DFT results

formula & symmetry & case & observed & method & remark & result \\
\hline
ZrS₂ & P2₁/m & - & ZrS2 (hexagonal, P-3m1): density 3.87 g/cm³ & r2SCAN & - & lattice parameter along the a axis 5.100 angstrom; unit-cell edge length b 3.851 angstrom; c 6.597 angstrom; ρ 4.186 g/cm³; mean nearest-neighbor separation 2.573 angstrom; β (conventional cell) 108.0 ° \\
BaGaBO₃F₂ & P6₃/m & - & volume 12.54 Å³/atom (diffraction) & r2SCAN & - & atomic volume 12 Å³/atom \\
Fr₂CsCuF₆ & Fm3̄m & - & - & PBEsol & - & harmonic average of the effective mass of holes over crystal directions 1.718 mₑ; G_Hill 10.90 GPa; modulus of elasticity (Hill average) 29.61 GPa; elastic tensor component C11 69.84 GPa; elastic tensor component C12 17.33 GPa; elastic tensor component C44 5.48 GPa \\
NiAs-type MgO & P63/mmc & - & MgO (Fm-3m): band gap 7.8 eV (direct) & r2SCAN0 & - & calculated direct band gap 7.556 eV \\
Rb₂PdF₆ & P3̄m1 & at the lattice parameters of K₂PdF₆ & - & HLE16 & - & one-third of the trace of the high-frequency dielectric tensor 2.419; orientationally averaged refractive index in the long-wavelength limit 1.555; birefringence Δn (n_e − n_o) -0.050 \\
NaCuC2 & P4/mmm & +1% biaxial strain in the (110) plane & - & r2SCAN+D4 & doubtful & one-third of the trace of the high-frequency dielectric tensor 4.505; orientationally averaged refractive index in the long-wavelength limit 2.122 \\
CaTc₂O₈ & P3̄m1 & - & - & vdW-DF2 & - & effective mass of electrons 2.08 mₑ \\
MgCdZn₂S₄ & Cm & - & - & r2SCAN+D4 & doubtful: it includes the strain energy of another functional's geometry & mixing enthalpy with respect to Cm CdZnS₂ and Cm MgZnS₂ 1.217 meV/atom \\
Zr₂CrIr & Cmmm & - & - & PBEsol & doubtful: it relaxed to a cell whose proportions differ from the given one's by over 8% & calculated band gap E_g 0.0 eV \\
Ra₂MgSeO₆ & Fm3̄m & - & - & HSE06 & - & bulk modulus 122 GPa \\
Zn2SSe & I-42d & -0.5% biaxial strain in the (110) plane & - & MACE-MPA-0 (machine-learned potential) & - & E_strain 0.414 meV/atom; average in-plane stress (tensile positive) -0.607 GPa \\
K₂NaLiZn₂Te₄ & C222 & - & - & mTASK & - & calculated band gap E_g 2.9 eV \\
Mo₂ReSSe₅ & Cm & - & - & HISS+SOC & - & near-Fermi-level density of states (DOS, window half-width ≈ 0.2 eV) 0.405 states/eV per atom \\
Ti₂Pt₂GeSi & R3m & - & - & EV93 & doubtful & one-third of the trace of the high-frequency dielectric tensor 18.11; orientationally averaged refractive index in the long-wavelength limit 4.256 \\
BaLa₂SnO₆ & R3 & - & - & MACE-MPA-0 (machine-learned potential) & without LO-TO splitting & highest Γ-point phonon frequency 535 cm^-1 \\
ScCu₂In & Fm3̄m & at the lattice parameters of GdCu₂In & - & HSE06 & - & calculated band gap E_g 0.0 eV \\